LuPb2 (I4/mmm): theory against experiment

Lattice constant c: calculated: PBE 11.32 Å; r²SCAN 11.04 Å | lab: 13.12 Å (diffraction)
Volume: calculated: PBE 28.86 Å³/atom; PET-OMat-S (machine-learned potential) 28.68 Å³/atom; PET-OMAD-S (machine-learned potential) 26.93 Å³/atom; r²SCAN 27.94 Å³/atom; r²SCAN+SOC 27.78 Å³/atom; r²SCAN+rVV10+SOC 27.19 Å³/atom; r²SCAN+rVV10 27.36 Å³/atom; PBEsol 27.15 Å³/atom | lab: 30.03 Å³/atom (diffraction)
Lattice constant a: calculated: PBE 3.91 Å; r²SCAN 3.898 Å | lab: 3.706 Å (diffraction)